Simulation summary

## La₆Ti₃O₅Se₉ (C2/m, #12), (100) face, outermost layer half a layer of Se, subsurface Se and La
r2SCAN results
work function φ: 4.87 eV

## Al₄SnSe₇ (Pc, #7), V_Se, site 2a at 0.37 0.42 0.69, in the growth that favours it most
r2SCAN+rVV10 with HSE06 band edges results
formation energy for EF in the middle of the band gap: 1.81 eV

## CaSi₃ (I4/mmm, #139), (101) face, outermost layer half a layer of Si, subsurface Ca
r2SCAN results
direction-averaged surface stress (tensile positive): 0.5 N/m

## CaFeOSe (Cmc2₁, #36), (010) face, outermost layer Ca, subsurface Se, from the bulk band edges
HSE06 results
E_vac − E_VBM: 4.66 eV

## ordered In₀.₅Ga₀.₅N (Pmc2₁, #26), Mg_In
HSE06 results
(0/1−) level relative to the valence band maximum: 0.05 eV
(0/1−) level's depth below the conduction band minimum: 1.54 eV

## CaSnO3 (Pnma), (100) surface, ending in 2 O over Ca, from the bulk band edges
r2SCAN results
EA: 4.02 eV

## Sr₉Cu₂Zn₄O₁₄ (C2/m, #12), (201̄) face, outermost layer half a layer of Sr, subsurface SrZn, from the bulk band edges
HSE06 results
EA: 0.33 eV

## ilmenite-type ZnGeO3 (R-3), Zn on Ge's site, in the growth that favours it most
r2SCAN with HSE06 band edges results
formation energy for EF in the middle of the band gap: 2.84 eV

## rocksalt niobium carbide (Fm3̄m, #225)
r2SCAN results
volume per atom: 11.2 Å³ per atom
expt.: volume 11.16 Å³/atom (diffraction)

## alpha-KHF2 (I4/mcm), (101) surface, ending in half a plane of K over F
r2SCAN results
direction-averaged surface stress (tensile positive): 0.1 N/m

## CrAs (P63/mmc)
r2SCAN results
shortest Cr–As distance: 2.56 angstrom

## LaNiO3 (Pnma), (010) surface, ending in O over Ni
r2SCAN results
work function φ: 6.39 eV

## Cu₂CdSnTe₃S (I4̄2m, #121), random substitutional alloy
r2SCAN+rVV10 results
ΔH_mix: 23.6 meV atom⁻¹
mixing enthalpy interaction parameter: 0.251 eV per shared site
density: 5.88 g cm⁻³
V/V_Vegard − 1: -0.2 %

## Mg₂ZnTe₃ (Cc, #9), Zn_Te, site 4a at 0.38 0.08 0.14
DD-RSH-CAM results
(1−/2−) level relative to the valence band maximum: 3.01 eV
(1−/2−) level's depth below the conduction band minimum: 0.53 eV

## Cu₂ScGaO₄ (P3̄m1, #164), Sc_Cu, in the growth that favours it most
r2SCAN with HSE06 band edges results
remark: further charges may be stable
defect formation energy at the valence band maximum (q = +2): 1.87 eV
defect formation energy at the valence band maximum (q = +1): 3.74 eV

## Y₂Pt₆Al (C2/m, #12), (001) face, outermost layer 3 Pt, subsurface Y
r2SCAN results
out-of-plane displacement of outer platinum atoms (positive away from the slab centre): -0.06 angstrom

## Ca₂Bi₂Se₅ (P3̄m1, #164), Hᵢ, in the growth that favours it most
r2SCAN+rVV10 with HSE06 band edges results
formation energy for EF in the middle of the band gap: 1.29 eV

## MgZnO (63.1% Mg) (Fm3̄m, #225), random substitutional alloy
r2SCAN results
average Mg–O bond length: 2.11 angstrom
average Zn–O bond length: 2.13 angstrom

## Dy₃CoAlS₇ (P6₃, #173), (101̄0) face, outermost layer half a layer of Co, subsurface S, S, S, Dy, Dy, S, AlS, Dy, S, S, S, S, Dy, AlS, S, Dy, Dy, S, S, S and 2 Co
r2SCAN results
out-of-plane displacement of outer cobalt atoms (positive away from the slab centre): -0.67 angstrom

## Ba₈Hf₃Sb₄O₂₄ (I4/mmm, #139), (112) face, outermost layer half a layer of Sb, subsurface Ba₄O₁₂
r2SCAN results
specific surface energy: 1.54 J/m^2

## strontium nitrate (Pa3̄, #205), Cl_O
r2SCAN with HSE06 band edges results
(1+/0) level relative to the valence band maximum: 2.24 eV
(1+/0) level's depth below the conduction band minimum: 3.64 eV
(0/1−) level relative to the valence band maximum: 3.01 eV
(0/1−) level's depth below the conduction band minimum: 2.87 eV

## wurtzite gallium nitride (P6₃mc, #186), nearest-neighbor Nᵢ–P_N pair
HSE06 results
remark: P_N–N_i(+5) has rearranged away from the named sites; P_N–N_i(+5) may not be converged; the host may rearrange around P_N–N_i(+5)
metastable (5+/4+) level relative to the valence band maximum: 0.42 eV
metastable (5+/4+) level's depth below the conduction band minimum: 2.78 eV

## Sc3GaC (Pm-3m), (100) surface, ending in Sc2C over ScGa
r2SCAN results
work function φ: 3.42 eV

## bulk 2H-tungsten disulfide (P6₃/mmc, #194), diffusion of interstitial beryllium, doubly positive
HSE06 results
Em in the (0 0 1) plane: 0.72 eV

## Mg5Rh4Au (P4/mmm), (101) surface, ending in half a plane of MgAu over MgRh
r2SCAN results
direction-averaged surface stress (tensile positive): 1.5 N/m

## scheelite-type calcium molybdate (I4₁/a, #88), calcium vacancy diffusion, ion charge: 2, path: the easiest
r2SCAN on a learned potential's paths results
migration barrier Em: 1.97 eV

## monoclinic strontium metaniobate, Tb_Sr, in the growth that favours it most
r2SCAN with HSE06 band edges results
remark: further charges may be stable
defect formation energy at the valence band maximum (q = +1): -3.69 eV

## Ag₂CdSnS₄ (I4̄2m, #121), vanadium atom occupying a tin lattice site, in the growth that favours it most
r2SCAN+rVV10 with HSE06 band edges results
formation energy for EF in the middle of the band gap: 0.80 eV

## L10 MnGa (P4/mmm), (100) surface, ending in Mn over Ga and, on the other side, ending in Ga over Mn
r2SCAN results
average surface energy: 1.53 J/m^2
mean tensile surface stress τ (in-plane average): 1.1 N/m

## InGa3Sb4 (P-43m), (100) surface, ending in half a plane of Ga over 2 Sb
r2SCAN+rVV10 results
direction-averaged surface stress (tensile positive): 0.3 N/m

## LiB13C2 (Imma), (010) surface, ending in half a plane of LiB over B, from the bulk band edges
HSE06 results
E_vac − E_VBM: 5.53 eV

## TaSeBr (C2/m, #12)
r2SCAN+rVV10 results
E_exfol: 18.5 meV/Å^2
exfoliation energy: 65 meV atom⁻¹
monolayer E_vac − E_VBM: 5.30 eV